Within PBE, Na5CoO4 (space group Pmmn, #59) is found to have a calculated E_gap of 0.00 eV. NaCuO2 (space group Fd-3m, #227) was studied in r2SCAN, where its calculated E_gap equals 0.80 eV. Within HSE06, RuPI (space group P2_13, #198) is found to have a calculated E_gap of 0.79 eV. Within HSE06, Ag4AuSbTe4 (space group Cmc2_1, #36) is found to have a calculated E_gap of 0.48 eV. Measurements on Cd0.25Zn0.75S (alloy, P63mc) find a band gap of 3.2 eV (film, optical absorption). CdZn3S4 (space group P-43m) was studied in HSE06, where its calculated E_gap equals 2.99 eV. When Bi2O3 (phase not stated) is measured, the band gap is 2.8 eV (n-type). Within r2SCAN+rVV10, Bi2O3 (space group C2/c, #15) is found to have a calculated E_gap of 2.29 eV. In experiments on Tl2SnTe5 (phase not stated), the band gap is 0.25 eV (Seebeck curve shape). Within HSE06, Tl2SnTe5 (space group I4/mcm, #140) is found to have a calculated E_gap of 0.42 eV. Within HSE06, RbRa2Nb3O10 (space group P1, #1) is found to have a calculated E_gap of 3.65 eV.